Relaxed structures from a DFT study of Fe on Li's site in LiTaO3 (R3c)

They can include metastable forms and reference structures, such as a clean host or a free molecule. Learned potentials proposed many of the starting structures, and made any amorphous part.

A periodic cell (FeLi37O114Ta38, charge +3, atomic moments summing to 3.9 μB), relaxed in r2SCAN with forces of up to 0.10 eV/Å left:
190
Lattice="7.706 10.3812 4.6005 12.8434 -1.483 -4.6005 -5.1374 11.8642 -4.6005" pbc="T T T"
Fe 7.696 10.377 -9.008
O 8.314 9.065 -7.715
O 6.268 10.531 -7.715
O 8.63 11.658 -7.567
Li 5.141 8.884 -6.912
Li 10.29 8.902 -6.93
Li 7.71 13.367 -6.899
Ta 10.293 5.941 -6.181
Ta 2.561 10.356 -6.185
Ta 10.259 14.858 -6.178
Ta 7.73 10.413 -6.104
O 4.5 7.47 -5.254
O 9.622 7.489 -5.268
O 6.721 9.055 -5.282
O 4.238 10.178 -5.273
O 4.128 13.509 -5.25
O 9.264 13.505 -5.254
O 6.786 14.62 -5.25
O 12.204 2.973 -5.233
O 9.266 4.624 -5.244
O 6.785 5.719 -5.244
O 11.924 5.719 -5.233
O 1.557 9.062 -5.236
O 11.838 9.061 -5.247
O -0.966 10.199 -5.23
O 9.373 10.199 -5.249
O 1.933 11.911 -5.249
O 7.027 11.917 -5.25
O 12.206 11.921 -5.245
O 11.917 14.624 -5.238
O 9.627 16.374 -5.23
O 11.853 17.971 -5.239
Li 10.282 3.003 -4.604
Li 2.567 7.418 -4.586
Li 7.71 7.406 -4.583
Li 12.847 7.412 -4.586
Li 0.004 11.856 -4.6
Li 5.116 11.871 -4.57
Li 10.291 11.884 -4.571
Li 7.702 16.32 -4.582
Li 12.807 16.305 -4.599
Ta 10.183 0.078 -3.971
Ta 15.377 17.682 -3.975
Ta 7.715 4.449 -3.898
Ta 12.853 4.445 -3.887
Ta -0.013 8.901 -3.885
Ta 5.121 8.898 -3.896
Ta 10.294 8.879 -3.884
Ta 2.557 13.328 -3.91
Ta -2.491 13.411 -3.905
Ta 7.712 13.377 -3.881
Ta 12.831 13.366 -3.908
Ta 10.274 17.808 -3.884
O 10.94 1.51 -2.965
O 3.571 3.137 -2.952
O 8.717 3.114 -2.956
O 6.145 7.583 -2.958
O 8.632 8.689 -2.955
O 5.78 10.433 -2.959
O 16.043 10.428 -2.952
O -1.579 12.025 -2.964
O 8.71 12.032 -2.954
O 0.913 13.145 -2.952
O 13.497 14.89 -2.954
O 13.768 17.611 -2.957
O 10.93 19.349 -2.951
O 8.656 -0.197 -2.941
O 5.772 1.53 -2.938
O 13.864 3.117 -2.947
O 6.056 4.233 -2.936
O 11.197 4.227 -2.949
O 3.21 5.989 -2.95
O 8.351 5.975 -2.941
O 13.486 5.97 -2.932
O 0.993 7.587 -2.938
O 11.282 7.562 -2.939
O -1.665 8.693 -2.947
O 3.486 8.696 -2.948
O 13.757 8.686 -2.942
O 0.634 10.44 -2.95
O 10.917 10.428 -2.947
O 3.569 12.027 -2.945
O 13.847 12.027 -2.935
O 6.062 13.146 -2.945
O 11.201 13.144 -2.942
O 16.336 13.137 -2.94
O -1.898 14.882 -2.929
O 3.217 14.879 -2.944
O 8.353 14.894 -2.938
O 1.008 16.477 -2.944
O 6.144 16.477 -2.94
O 11.287 16.482 -2.945
O 16.399 16.504 -2.934
O 3.493 17.588 -2.946
O 8.635 17.6 -2.931
Li 7.692 1.492 -2.272
Li 5.14 5.941 -2.289
Li 10.277 5.923 -2.296
Li 15.403 5.928 -2.289
Li -0.006 5.953 -2.289
Li 2.563 10.383 -2.295
Li 7.707 10.381 -2.297
Li 12.831 10.375 -2.284
Li 0.021 14.839 -2.267
Li 5.15 14.823 -2.281
Li 10.276 14.836 -2.298
Li 15.415 14.822 -2.27
Li 7.716 19.279 -2.289
Ta 0.065 3.022 -1.673
Ta 17.931 7.417 -1.653
Ta 5.146 20.692 -1.669
Ta 10.279 2.949 -1.61
Ta 5.14 2.982 -1.618
Ta 2.564 7.411 -1.595
Ta 7.706 7.418 -1.606
Ta 12.852 7.414 -1.588
Ta -0.009 11.869 -1.603
Ta 5.138 11.861 -1.605
Ta 10.271 11.863 -1.604
Ta 15.367 11.865 -1.638
Ta 2.591 16.268 -1.637
Ta 7.701 16.329 -1.587
Ta 12.856 16.323 -1.608
O 4.09 1.605 -0.679
O 1.663 2.758 -0.65
O 1.552 6.09 -0.651
O 7.065 8.95 -0.656
O 17.348 8.961 -0.66
O 9.27 10.544 -0.653
O 6.785 11.657 -0.654
O 17.119 11.661 -0.691
O 1.896 17.865 -0.674
O 4.12 19.43 -0.66
O 1.668 0.015 -0.601
O 6.765 2.75 -0.64
O 4.487 4.486 -0.633
O 9.629 4.486 -0.644
O 6.693 6.1 -0.647
O 11.839 6.094 -0.634
O 4.209 7.206 -0.638
O 9.352 7.201 -0.641
O 14.499 7.205 -0.643
O 1.922 8.949 -0.646
O 12.199 8.942 -0.626
O 19.72 10.363 -0.611
O 4.129 10.548 -0.642
O 14.421 10.549 -0.624
O 11.921 11.647 -0.64
O 1.642 11.663 -0.646
O 4.508 13.399 -0.639
O 9.638 13.403 -0.645
O 14.785 13.385 -0.641
O 1.569 15 -0.643
O 6.709 15.001 -0.623
O 11.851 14.991 -0.646
O 4.209 16.111 -0.628
O 9.354 16.113 -0.639
O 7.06 17.867 -0.649
O 1.674 20.655 -0.649
Li 7.688 4.448 -0.008
Li 2.567 4.479 0.015
Li 5.14 8.901 -0.019
Li 10.261 8.901 -0.025
Li 15.4 8.884 0.007
Li 7.71 13.34 -0.028
Li 12.852 13.335 0.005
Li 2.578 13.35 -0.002
Li 5.155 17.79 0.018
Ta 5.135 5.93 0.7
Ta 10.261 5.895 0.669
Ta 2.543 10.392 0.676
Ta 7.7 10.385 0.679
Ta 12.834 10.381 0.707
Ta 5.141 14.826 0.709
Ta 10.314 14.846 0.663
O 8.707 9.056 1.636
O 6.051 10.177 1.634
O 8.361 11.922 1.63
O 3.49 5.721 1.666
O 5.783 7.468 1.664
O 10.91 7.461 1.67
O 3.563 9.063 1.66
O 13.857 9.068 1.665
O 11.18 10.188 1.691
O 6.139 13.491 1.691
O 8.636 14.63 1.667
O 5.767 16.37 1.666
Li 7.71 7.414 2.222
Li 5.105 11.838 2.178
Li 10.274 11.899 2.219

A periodic cell (FeLi37O114Ta38, charge -1, atomic moments summing to 2.2 μB), relaxed in r2SCAN:
190
Lattice="7.706 10.3812 4.6005 12.8434 -1.483 -4.6005 -5.1374 11.8642 -4.6005" pbc="T T T"
Fe 7.728 10.388 -8.832
O 8.474 8.917 -7.411
O 6.067 10.459 -7.418
O 8.59 11.777 -7.411
Li 5.105 8.859 -6.815
Li 10.335 8.884 -6.809
Li 7.693 13.405 -6.809
Ta 10.259 5.935 -6.18
Ta 2.585 10.393 -6.181
Ta 10.289 14.808 -6.183
Ta 7.711 10.382 -6.147
O 12.212 3.008 -5.214
O 9.278 4.603 -5.208
O 6.795 5.727 -5.211
O 11.926 5.722 -5.217
O 4.499 7.461 -5.212
O 9.647 7.461 -5.191
O 6.716 9.04 -5.162
O 1.568 9.061 -5.215
O 11.846 9.061 -5.211
O -0.925 10.171 -5.215
O 4.212 10.166 -5.192
O 9.371 10.195 -5.16
O 1.924 11.915 -5.212
O 7.043 11.913 -5.158
O 12.197 11.914 -5.208
O 4.138 13.504 -5.209
O 9.272 13.522 -5.19
O 6.787 14.624 -5.212
O 11.932 14.629 -5.209
O 9.643 16.365 -5.219
O 11.851 17.967 -5.212
Li 10.284 2.954 -4.558
Li 2.575 7.424 -4.558
Li 12.839 7.412 -4.56
Li -0.007 11.879 -4.555
Li 10.276 11.875 -4.557
Li 7.722 16.306 -4.561
Li 12.858 16.323 -4.557
Li 7.72 7.409 -4.544
Li 5.132 11.859 -4.543
Ta 10.314 -0.036 -3.876
Ta 7.708 4.445 -3.868
Ta 12.844 4.454 -3.881
Ta 0.009 8.9 -3.881
Ta 5.157 8.896 -3.866
Ta 10.273 8.913 -3.865
Ta -2.626 13.326 -3.882
Ta 2.572 13.349 -3.87
Ta 7.699 13.334 -3.864
Ta 12.851 13.349 -3.872
Ta 10.275 17.787 -3.883
Ta 15.432 17.85 -3.876
O 8.627 -0.22 -2.909
O 5.782 1.528 -2.903
O 10.932 1.509 -2.908
O 3.58 3.128 -2.914
O 8.713 3.118 -2.913
O 13.845 3.143 -2.903
O 6.067 4.244 -2.909
O 11.197 4.235 -2.916
O 3.224 5.981 -2.913
O 8.357 5.979 -2.911
O 13.491 5.986 -2.919
O 1.011 7.574 -2.916
O 6.139 7.562 -2.892
O 11.285 7.578 -2.905
O -1.63 8.687 -2.907
O 3.495 8.689 -2.906
O 8.634 8.69 -2.896
O 13.765 8.698 -2.913
O 0.642 10.436 -2.915
O 5.782 10.43 -2.897
O 10.94 10.431 -2.892
O 16.055 10.433 -2.916
O -1.59 12.029 -2.905
O 3.571 12.023 -2.908
O 8.714 12.029 -2.895
O 13.847 12.03 -2.908
O 0.914 13.14 -2.918
O 11.202 13.145 -2.908
O 16.341 13.142 -2.903
O 6.052 13.155 -2.891
O -1.935 14.892 -2.909
O 3.214 14.874 -2.91
O 8.351 14.88 -2.906
O 13.499 14.884 -2.916
O 1.006 16.476 -2.905
O 6.142 16.467 -2.912
O 11.291 16.477 -2.915
O 16.433 16.478 -2.907
O 3.494 17.584 -2.915
O 8.628 17.586 -2.918
O 13.785 17.611 -2.909
O 10.912 19.318 -2.909
Li 7.714 1.469 -2.264
Li 0.002 5.939 -2.254
Li 10.281 5.929 -2.262
Li 15.41 5.925 -2.253
Li 2.568 10.379 -2.26
Li 7.71 10.381 -2.252
Li -0.01 14.831 -2.303
Li 10.28 14.833 -2.262
Li 15.423 14.841 -2.264
Li 7.718 19.274 -2.254
Li 5.142 5.924 -2.247
Li 12.855 10.385 -2.247
Li 5.132 14.834 -2.245
Ta 0.025 2.971 -1.587
Ta 5.136 2.957 -1.558
Ta 10.279 2.954 -1.578
Ta 2.574 7.42 -1.576
Ta 7.709 7.41 -1.567
Ta 12.843 7.413 -1.574
Ta 17.971 7.431 -1.587
Ta -0.007 11.872 -1.576
Ta 5.139 11.868 -1.565
Ta 10.286 11.864 -1.567
Ta 15.426 11.864 -1.559
Ta 2.568 16.322 -1.557
Ta 7.715 16.309 -1.573
Ta 12.86 16.319 -1.577
Ta 5.139 20.736 -1.593
O 1.941 0.04 -0.643
O 4.143 1.657 -0.589
O 1.679 2.775 -0.625
O 6.794 2.763 -0.61
O 4.499 4.502 -0.611
O 9.635 4.489 -0.617
O 1.576 6.091 -0.612
O 6.713 6.086 -0.602
O 11.848 6.085 -0.615
O 4.221 7.209 -0.611
O 9.36 7.203 -0.61
O 14.497 7.213 -0.616
O 1.924 8.949 -0.615
O 7.067 8.946 -0.611
O 12.204 8.946 -0.613
O 17.319 8.962 -0.624
O 4.134 10.543 -0.608
O 9.277 10.544 -0.608
O 14.409 10.54 -0.613
O 19.55 10.549 -0.636
O 1.643 11.663 -0.616
O 6.789 11.658 -0.609
O 11.93 11.666 -0.603
O 17.052 11.656 -0.592
O 4.489 13.394 -0.603
O 9.64 13.4 -0.611
O 14.766 13.399 -0.612
O 1.572 14.984 -0.609
O 6.708 14.99 -0.61
O 11.853 14.996 -0.615
O 4.224 16.103 -0.613
O 9.364 16.111 -0.614
O 1.937 17.837 -0.595
O 7.063 17.842 -0.615
O 4.138 19.41 -0.624
O 1.646 20.556 -0.635
Li 5.139 8.9 0.038
Li 10.28 8.894 0.035
Li 7.714 13.349 0.038
Li 2.59 4.443 0.055
Li 7.712 4.445 0.054
Li 15.414 8.902 0.055
Li 2.568 13.347 0.055
Li 12.85 13.351 0.054
Li 5.138 17.789 0.057
Ta 5.14 5.937 0.731
Ta 10.278 5.917 0.723
Ta 2.563 10.387 0.724
Ta 7.71 10.38 0.731
Ta 12.848 10.377 0.732
Ta 5.144 14.831 0.732
Ta 10.288 14.835 0.724
O 3.497 5.734 1.691
O 5.783 7.472 1.68
O 10.933 7.454 1.676
O 8.705 9.043 1.679
O 3.566 9.056 1.681
O 13.843 9.055 1.691
O 6.055 10.188 1.679
O 11.195 10.167 1.677
O 8.37 11.912 1.68
O 6.152 13.507 1.682
O 8.633 14.633 1.679
O 5.791 16.357 1.69
Li 7.704 7.395 2.346
Li 5.127 11.879 2.345
Li 10.3 11.866 2.338

A periodic cell (FeLi37O114Ta38, atomic moments summing to 3 μB), relaxed in r2SCAN:
190
Lattice="7.706 10.3812 4.6005 12.8434 -1.483 -4.6005 -5.1374 11.8642 -4.6005" pbc="T T T"
Fe 7.822 10.375 -8.913
O 8.4 8.917 -7.457
O 6.111 10.527 -7.509
O 8.629 11.758 -7.431
Li 5.126 8.885 -6.852
Li 10.3 8.885 -6.824
Li 7.69 13.393 -6.834
Ta 10.267 5.931 -6.179
Ta 2.564 10.375 -6.171
Ta 7.71 10.403 -6.157
Ta 10.279 14.822 -6.182
O 12.197 3.011 -5.219
O 9.272 4.607 -5.217
O 6.788 5.728 -5.221
O 11.92 5.723 -5.22
O 4.495 7.466 -5.224
O 9.635 7.463 -5.214
O 1.564 9.055 -5.218
O 6.699 9.066 -5.204
O 11.841 9.059 -5.217
O -0.923 10.171 -5.224
O 4.211 10.178 -5.216
O 9.357 10.187 -5.195
O 1.921 11.912 -5.219
O 7.04 11.921 -5.188
O 12.197 11.913 -5.221
O 4.132 13.507 -5.217
O 9.271 13.519 -5.205
O 6.782 14.628 -5.217
O 11.926 14.626 -5.217
O 9.637 16.365 -5.22
O 11.841 17.965 -5.218
Li 10.275 2.969 -4.562
Li 2.571 7.415 -4.561
Li 7.706 7.42 -4.564
Li 12.839 7.412 -4.564
Li -0.006 11.861 -4.565
Li 10.276 11.872 -4.555
Li 7.713 16.312 -4.563
Li 12.845 16.318 -4.564
Li 5.127 11.866 -4.549
Ta 10.243 0.009 -3.878
Ta 7.703 4.452 -3.877
Ta 12.843 4.452 -3.88
Ta -0.006 8.895 -3.875
Ta 5.143 8.9 -3.877
Ta 10.27 8.904 -3.873
Ta -2.573 13.347 -3.878
Ta 2.562 13.346 -3.876
Ta 7.7 13.345 -3.869
Ta 12.841 13.351 -3.881
Ta 10.274 17.794 -3.881
Ta 15.424 17.793 -3.892
O 8.611 -0.195 -2.918
O 5.779 1.533 -2.915
O 10.916 1.528 -2.917
O 3.572 3.126 -2.917
O 8.707 3.126 -2.919
O 13.847 3.135 -2.915
O 6.058 4.248 -2.921
O 11.195 4.24 -2.921
O 3.214 5.981 -2.921
O 8.352 5.981 -2.92
O 13.486 5.983 -2.923
O 1.001 7.575 -2.919
O 6.138 7.574 -2.916
O 11.275 7.577 -2.915
O -1.649 8.69 -2.917
O 3.487 8.691 -2.92
O 8.627 8.694 -2.914
O 13.76 8.693 -2.922
O 0.638 10.431 -2.923
O 5.777 10.432 -2.913
O 10.924 10.43 -2.912
O 16.051 10.43 -2.925
O -1.589 12.015 -2.918
O 3.567 12.026 -2.916
O 8.708 12.029 -2.911
O 13.845 12.026 -2.917
O 0.911 13.141 -2.923
O 11.197 13.144 -2.919
O 16.333 13.142 -2.918
O 6.053 13.151 -2.905
O -1.915 14.891 -2.921
O 3.212 14.876 -2.92
O 8.349 14.883 -2.915
O 13.49 14.88 -2.922
O 1.003 16.476 -2.916
O 6.138 16.472 -2.918
O 11.283 16.478 -2.919
O 16.421 16.462 -2.922
O 3.491 17.588 -2.92
O 8.628 17.59 -2.919
O 13.779 17.6 -2.921
O 10.915 19.332 -2.921
Li 7.697 1.49 -2.255
Li 0 5.933 -2.261
Li 5.136 5.933 -2.261
Li 10.274 5.931 -2.267
Li 15.406 5.93 -2.261
Li 2.565 10.38 -2.267
Li 7.704 10.382 -2.262
Li 12.844 10.381 -2.262
Li -0.001 14.832 -2.265
Li 5.133 14.831 -2.256
Li 10.276 14.833 -2.264
Li 15.412 14.83 -2.263
Li 7.711 19.274 -2.264
Ta 0.003 2.97 -1.583
Ta 5.136 2.969 -1.572
Ta 10.273 2.962 -1.577
Ta 2.571 7.416 -1.58
Ta 7.704 7.414 -1.576
Ta 12.841 7.414 -1.58
Ta 17.969 7.422 -1.59
Ta -0.006 11.866 -1.579
Ta 5.136 11.865 -1.574
Ta 10.277 11.864 -1.576
Ta 15.406 11.867 -1.585
Ta 2.569 16.307 -1.577
Ta 7.708 16.309 -1.576
Ta 12.849 16.317 -1.581
Ta 5.147 20.73 -1.607
O 1.949 0.062 -0.669
O 4.146 1.656 -0.601
O 1.648 2.751 -0.618
O 6.788 2.764 -0.619
O 4.492 4.504 -0.622
O 9.625 4.496 -0.622
O 1.567 6.092 -0.621
O 6.704 6.092 -0.617
O 11.842 6.088 -0.621
O 4.216 7.212 -0.619
O 9.354 7.207 -0.62
O 14.49 7.21 -0.621
O 1.921 8.948 -0.624
O 7.064 8.948 -0.622
O 12.204 8.948 -0.623
O 17.335 8.958 -0.625
O 4.13 10.543 -0.616
O 9.273 10.544 -0.618
O 14.415 10.541 -0.619
O 19.583 10.516 -0.601
O 1.642 11.659 -0.623
O 6.784 11.657 -0.617
O 11.926 11.662 -0.618
O 17.067 11.659 -0.626
O 4.491 13.395 -0.613
O 9.635 13.398 -0.618
O 14.769 13.394 -0.619
O 1.567 14.985 -0.619
O 6.706 14.99 -0.612
O 11.844 14.995 -0.618
O 4.219 16.103 -0.62
O 9.355 16.109 -0.617
O 1.928 17.835 -0.613
O 7.06 17.844 -0.621
O 4.139 19.418 -0.626
O 1.643 20.546 -0.634
Li 2.569 4.447 0.04
Li 7.703 4.449 0.041
Li 5.138 8.9 0.031
Li 10.277 8.897 0.023
Li 15.408 8.893 0.037
Li 2.568 13.345 0.037
Li 7.709 13.345 0.036
Li 12.845 13.35 0.041
Li 5.141 17.785 0.042
Ta 5.134 5.932 0.724
Ta 10.271 5.918 0.713
Ta 2.56 10.381 0.716
Ta 7.705 10.382 0.725
Ta 12.845 10.384 0.722
Ta 5.137 14.83 0.724
Ta 10.278 14.83 0.722
O 3.489 5.733 1.684
O 5.779 7.468 1.675
O 10.929 7.457 1.666
O 8.706 9.048 1.674
O 3.563 9.057 1.678
O 13.844 9.059 1.683
O 6.051 10.179 1.672
O 11.197 10.169 1.668
O 8.353 11.912 1.676
O 6.138 13.501 1.687
O 8.628 14.624 1.683
O 5.786 16.358 1.683
Li 7.703 7.405 2.323
Li 5.122 11.857 2.312
Li 10.278 11.861 2.335

A periodic cell (FeLi37O114Ta38, charge +2, atomic moments summing to 4.8 μB), relaxed in r2SCAN:
190
Lattice="7.706 10.3812 4.6005 12.8434 -1.483 -4.6005 -5.1374 11.8642 -4.6005" pbc="T T T"
Fe 7.708 10.38 -9.103
O 8.321 8.985 -7.622
O 6.186 10.546 -7.619
O 8.607 11.614 -7.622
Li 5.137 8.901 -6.902
Li 10.273 8.896 -6.899
Li 7.708 13.345 -6.904
Ta 10.294 5.929 -6.173
Ta 2.558 10.364 -6.173
Ta 10.266 14.847 -6.172
Ta 7.706 10.38 -6.136
O 9.361 10.186 -5.251
O 7.049 11.912 -5.251
O 12.201 2.999 -5.229
O 9.272 4.613 -5.227
O 6.785 5.72 -5.234
O 11.929 5.723 -5.225
O 4.495 7.465 -5.237
O 9.627 7.472 -5.248
O 6.711 9.046 -5.249
O 1.562 9.054 -5.223
O 11.84 9.058 -5.236
O -0.935 10.182 -5.229
O 4.226 10.175 -5.247
O 1.929 11.911 -5.229
O 12.205 11.915 -5.235
O 4.131 13.51 -5.233
O 9.268 13.499 -5.246
O 6.786 14.622 -5.237
O 11.919 14.622 -5.228
O 9.63 16.368 -5.225
O 11.854 17.965 -5.227
Li 10.279 2.98 -4.582
Li 2.567 7.411 -4.574
Li 7.709 7.403 -4.572
Li 12.847 7.414 -4.574
Li 0.012 11.852 -4.582
Li 5.128 11.866 -4.571
Li 10.283 11.87 -4.572
Li 7.705 16.315 -4.574
Li 12.828 16.307 -4.582
Ta 10.201 0.048 -3.91
Ta 7.713 4.448 -3.891
Ta 12.849 4.446 -3.877
Ta -0.007 8.893 -3.877
Ta 5.122 8.893 -3.883
Ta 10.285 8.887 -3.883
Ta 2.564 13.339 -3.891
Ta -2.489 13.386 -3.909
Ta 7.709 13.361 -3.883
Ta 12.838 13.353 -3.89
Ta 15.405 17.706 -3.91
Ta 10.273 17.803 -3.876
O 8.625 -0.194 -2.924
O 5.777 1.532 -2.933
O 10.925 1.528 -2.946
O 3.57 3.129 -2.935
O 8.71 3.119 -2.935
O 13.856 3.116 -2.934
O 6.054 4.239 -2.929
O 11.197 4.236 -2.934
O 3.21 5.983 -2.935
O 8.349 5.977 -2.934
O 13.489 5.975 -2.927
O 0.996 7.577 -2.925
O 6.139 7.578 -2.938
O 11.28 7.57 -2.932
O -1.662 8.687 -2.935
O 3.483 8.692 -2.934
O 8.628 8.689 -2.943
O 13.762 8.689 -2.934
O 0.638 10.431 -2.935
O 5.778 10.43 -2.944
O 10.916 10.428 -2.94
O 16.053 10.428 -2.937
O -1.572 12.021 -2.943
O 3.568 12.027 -2.931
O 8.71 12.027 -2.942
O 13.85 12.023 -2.928
O 0.913 13.142 -2.937
O 6.061 13.139 -2.939
O 11.199 13.141 -2.933
O 16.334 13.137 -2.932
O -1.913 14.873 -2.924
O 3.211 14.883 -2.93
O 8.353 14.884 -2.935
O 13.492 14.884 -2.938
O 1.005 16.477 -2.931
O 6.143 16.474 -2.932
O 11.281 16.478 -2.933
O 16.404 16.466 -2.922
O 3.492 17.589 -2.937
O 8.631 17.594 -2.926
O 13.764 17.596 -2.945
O 10.922 19.342 -2.936
Li 7.692 1.491 -2.261
Li -0.002 5.94 -2.276
Li 5.136 5.937 -2.276
Li 10.274 5.928 -2.282
Li 15.404 5.925 -2.276
Li 2.566 10.38 -2.282
Li 7.705 10.38 -2.287
Li 12.837 10.377 -2.276
Li 0.014 14.836 -2.26
Li 5.142 14.826 -2.276
Li 10.275 14.83 -2.282
Li 15.409 14.813 -2.261
Li 7.714 19.275 -2.276
Ta 0.035 3.009 -1.634
Ta 5.148 2.982 -1.609
Ta 10.277 2.96 -1.591
Ta 2.566 7.409 -1.584
Ta 7.706 7.414 -1.593
Ta 12.849 7.414 -1.584
Ta 17.925 7.422 -1.634
Ta -0.004 11.863 -1.591
Ta 5.138 11.862 -1.593
Ta 10.274 11.863 -1.593
Ta 15.393 11.863 -1.608
Ta 2.578 16.294 -1.609
Ta 7.703 16.317 -1.584
Ta 12.845 16.316 -1.591
Ta 5.158 20.708 -1.634
O 4.117 1.615 -0.655
O 17.093 11.656 -0.657
O 1.91 17.873 -0.657
O 1.818 0.02 -0.632
O 1.656 2.754 -0.641
O 6.774 2.755 -0.63
O 4.491 4.489 -0.625
O 9.628 4.494 -0.635
O 1.559 6.089 -0.632
O 6.697 6.096 -0.632
O 11.841 6.091 -0.632
O 4.212 7.207 -0.626
O 9.353 7.204 -0.633
O 14.497 7.204 -0.633
O 1.924 8.947 -0.634
O 7.064 8.948 -0.642
O 12.203 8.944 -0.626
O 17.337 8.957 -0.643
O 4.132 10.543 -0.632
O 9.271 10.541 -0.641
O 14.418 10.543 -0.623
O 19.625 10.462 -0.63
O 11.922 11.65 -0.634
O 1.647 11.663 -0.634
O 6.786 11.656 -0.642
O 4.501 13.399 -0.634
O 9.635 13.397 -0.634
O 14.778 13.388 -0.631
O 1.568 15.002 -0.629
O 6.705 14.994 -0.624
O 11.846 14.988 -0.633
O 4.211 16.113 -0.625
O 9.355 16.107 -0.633
O 7.063 17.852 -0.634
O 4.127 19.435 -0.64
O 1.677 20.662 -0.631
Li 7.697 4.449 0.015
Li 2.567 4.462 0.025
Li 5.141 8.899 0.001
Li 10.271 8.899 0.001
Li 15.401 8.889 0.025
Li 7.707 13.342 0.001
Li 12.848 13.338 0.015
Li 2.574 13.354 0.015
Li 5.151 17.789 0.025
Ta 5.136 5.931 0.712
Ta 10.269 5.908 0.69
Ta 2.55 10.396 0.69
Ta 7.705 10.381 0.693
Ta 12.842 10.381 0.712
Ta 5.136 14.829 0.712
Ta 10.296 14.836 0.69
O 3.49 5.72 1.674
O 5.784 7.468 1.679
O 10.92 7.458 1.668
O 3.566 9.06 1.67
O 8.709 9.056 1.656
O 13.849 9.062 1.676
O 6.056 10.175 1.655
O 11.19 10.175 1.681
O 8.352 11.914 1.655
O 6.141 13.502 1.683
O 8.63 14.627 1.668
O 5.776 16.363 1.674
Li 7.716 7.415 2.26
Li 5.13 11.851 2.27
Li 10.267 11.873 2.266
